Calculated properties

Calculations on RuGa2 (space group Fddd) with vdW-DF-cx yield a formation energy of -0.41 eV per atom. In experiments on it, the formation enthalpy is -123 kJ/mol (give or take 0.017, by direct synthesis calorimetry). With optB88-vdW, we obtain for orthorhombic SiSe2 (space group Ibam) a formation energy of -0.37 eV per atom. In experiments on it, the formation enthalpy is -180 kJ/mol (298 K, thermochemical tables). With revTPSS, we obtain for orthorhombic Al2W3O12 a formation energy of -2.35 eV per atom. With GGA-PBEsol, we obtain for type-a KCuF3 a formation energy of -2.09 eV per atom. With r²SCAN, we obtain for tetragonal BiOCl a formation energy of -1.41 eV per atom. In the lab, it shows a formation enthalpy of -87.7 kcal/mol (298 K). With rVV10, we obtain for CuSiO3·H2O (space group R-3) a formation energy of -1.62 eV per atom. When it is measured, the formation enthalpy is -324.8 kcal/mol for CuSiO3(H2O) (dioptase). With r2SCAN+D3, we obtain for B2 MgAg a formation energy of -0.22 eV per atom. Measurements on it find a formation enthalpy of -36.9 kJ/mol (273 K, tin solution calorimetry). Calculations on zvyagintsevite (Pd3Pb) with PET-MAD (a learned potential that was trained on r2SCAN), at its own relaxed structure and not DFT's yield a formation energy of -0.32 eV per atom. In experiments on it, the formation enthalpy is -118.4 kJ/mol (high-temperature direct synthesis calorimetry). Calculations on zinc-blende GaAs with optB88-vdW yield a formation energy of -0.35 eV per atom. Experimentally, it has a formation enthalpy of -71 kJ/mol, or -0.368 eV/atom (298 K). With r2SCAN, corrected for spin-orbit coupling, we obtain for AgTaO3 (space group R3c) a formation energy of -2.23 eV per atom. Calculations on B2 YAg with PBE0 yield a formation energy of -0.31 eV per atom. When it is measured, the formation enthalpy is -53.6 kJ/mol. With BEEF-vdW, with its ensemble's spread, we obtain for rock-salt SnTe (space group Fm-3m) a formation energy of -0.29 eV per atom. As measured, it has a formation enthalpy of -15.04 kcal/mol, or -0.3261 eV/atom.